Benchmark for yttrium iron garnet (Y3Fe5O12)

C12
- calculated, r2SCANh: 116 GPa
- calculated, PBE+D3: 107 GPa
- calculated, PBEsol: 114 GPa
- calculated, LDA: 123 GPa
- calculated, BLYP: 95.7 GPa
- calculated, r2SCAN: 114 GPa
- calculated, r2SCAN0: 119 GPa
- calculated, B3LYP: 105 GPa
- calculated, HSE06: 112 GPa
- calculated, revPBE: 95.5 GPa
- calculated, r2SCAN+D3: 116 GPa
- calculated, PBE: 103 GPa
- calculated, PBE0: 112 GPa
- calculated, r2SCAN+rVV10: 118 GPa
- expt.: 107.7 GPa (garnet, single crystal, 300 K)
- expt.: 110.6 GPa (garnet, 298 K)
- expt.: 109.5 GPa (garnet)

Shear modulus
- calculated, r2SCAN: 75.3 GPa
- calculated, LDA: 71.9 GPa
- calculated, HSE06: 78.8 GPa
- calculated, r2SCAN+D4: 76 GPa
- calculated, RPBE: 62.2 GPa
- calculated, PBE0: 79 GPa
- calculated, B3LYP: 76.4 GPa
- calculated, revPBE+D3: 66 GPa
- calculated, r2SCAN0: 84.2 GPa
- calculated, r2SCAN+U: 77 GPa
- calculated, PBEsol: 68.6 GPa
- calculated, PBE+U: 68.2 GPa
- calculated, PBE: 65.5 GPa
- calculated, r2SCAN+D3: 75.9 GPa
- expt.: 77.4 GPa (garnet, 298 K, Hill average of single-crystal stiffnesses)
- expt.: 78 GPa
- expt.: 78.33 GPa (garnet, 293 K, Hill average of single-crystal elastic constants, ultrasonic pulse)
- expt.: 78.1 GPa (garnet, 296 K, Hill average of single-crystal stiffnesses)

Electronic dielectric constant
- calculated, HSE06: 4.59
- calculated, PBE0: 4.56
- calculated, PBE: 9.36
- calculated, PBEsol: 10.9
- calculated, B3LYP: 4.86
- calculated, PBE+U: 5.72
- calculated, HSEsol: 4.68
- calculated, BLYP: 9.54
- calculated, r2SCAN+U with independent particles and r2SCAN+U's gap, on the r2SCAN+U structure: 4.85
- calculated, RPBE: 8.44
- calculated, r2SCAN+U and HSE06: 4.6
- calculated, PBE+D3: 9.65
- calculated, HSE06, on the HSE06+D3 structure: 4.62
- calculated, r2SCAN+U with independent particles and HSE06's gap, on the r2SCAN+U structure: 4.38
- expt.: 5 (garnet, approximate value)

C11
- calculated, revPBE: 218 GPa
- calculated, B3LYP: 256 GPa
- calculated, r2SCAN: 267 GPa
- calculated, HSEsol: 287 GPa
- calculated, LDA: 270 GPa
- calculated, BLYP: 220 GPa
- calculated, r2SCANh: 277 GPa
- calculated, PBE+D3: 241 GPa
- calculated, HSE06: 270 GPa
- calculated, r2SCAN0: 290 GPa
- calculated, r2SCAN+U: 269 GPa
- calculated, PBEsol: 252 GPa
- calculated, PBE: 232 GPa
- calculated, PBE0: 271 GPa
- expt.: 268.5 GPa (garnet)

C44
- calculated, PBE+U: 68.1 GPa
- calculated, PBE0: 78.7 GPa
- calculated, PBEsol: 68.1 GPa
- calculated, r2SCAN+rVV10: 74.5 GPa
- calculated, B3LYP: 76.8 GPa
- calculated, LDA: 70.9 GPa
- calculated, HSE06: 78.6 GPa
- calculated, HSE06+D3: 79.4 GPa
- calculated, revPBE+D3: 65.9 GPa
- calculated, revPBE: 64.5 GPa
- calculated, PBE: 66.2 GPa
- calculated, HSEsol: 80.2 GPa
- calculated, r2SCAN: 74.5 GPa
- calculated, BLYP: 65.9 GPa
- expt.: 76.6 GPa (garnet, 298 K)
- expt.: 76.4 GPa (garnet, single crystal, 300 K)

Static dielectric constant
- calculated, r2SCAN, with HSE06's ε∞: 17.5
- calculated, PBE+D3: 26.6
- calculated, PBE: 28.1
- calculated, PBEsol: 27.4
- calculated, revPBE: 29.5
- calculated, r2SCAN+U and HSE06: 15.9
- calculated, RPBE: 30.3
- calculated, B3LYP: 18.9
- calculated, revPBE+D3: 25.9
- calculated, PBE+U: 19.7
- calculated, r2SCAN+U, with HSE06's ε∞: 16
- calculated, r2SCAN+D3, with HSE06's ε∞: 17
- calculated, r2SCAN+rVV10, with HSE06's ε∞: 16.8
- calculated, BLYP: 31.3
- expt.: 16.3 (garnet, ceramic, at X-band)
- expt.: 15 (garnet, ceramic)
- expt.: 16 (garnet, ceramic, at X-band)
- expt.: 15.4 (garnet, 298 K, at 10 GHz, commercial ceramic, slight porosity)

Band gap
- calculated, rVV10: 0.55 eV
- calculated, PBE: 0.65 eV
- calculated, PBE0: 3.97 eV
- calculated, HSE06: 3.21 eV
- calculated, HISS, on the r2SCAN+U structure: 4.11 eV
- calculated, RPBE: 0.83 eV
- calculated, LDA: 0.12 eV
- calculated, LAK: 1.95 eV
- calculated, HSE06+D3: 3.19 eV
- calculated, r2SCAN: 1.52 eV
- calculated, PBEsol-1/2, on the r2SCAN+U structure: 1.81 eV
- calculated, CAM-B3LYP, on the r2SCAN+U structure: 6.32 eV
- calculated, r2SCAN0, on the r2SCAN+U structure: 4.57 eV
- calculated, B3LYP, on the r2SCAN+U structure: 3.28 eV
- expt.: 2.8 eV
- expt.: 3.0 eV

Curie temperature
- calculated, r2SCAN: 581 K
- expt.: 280 °C, or 553 K (garnet, commercial microwave ferrite G-113)
- expt.: 550 K (garnet, approximate value)
- expt.: 570 K (garnet)

Poisson's ratio
- calculated, r2SCANh: 0.298
- calculated, HSE06: 0.293
- calculated, PBE0: 0.294
- calculated, revPBE+D3: 0.306
- calculated, r2SCAN0: 0.294
- calculated, revPBE: 0.299
- calculated, BLYP: 0.297
- calculated, PBEsol: 0.312
- calculated, r2SCAN+D4: 0.303
- calculated, HSE06+D3: 0.298
- calculated, LDA: 0.317
- calculated, B3LYP: 0.289
- calculated, PBE: 0.304
- calculated, r2SCAN: 0.302
- expt.: 0.292 (garnet, 296 K, Hill average of single-crystal stiffnesses)

Highest zone-center phonon (calculated without LO-TO splitting)
- calculated, r2SCAN+U: 732 cm⁻¹
- calculated, r2SCAN: 729.6 cm⁻¹
- calculated, SevenNet-0 (machine-learned potential): 711.8 cm⁻¹
- expt.: 739 cm⁻¹ (single crystal, polarised Raman scattering)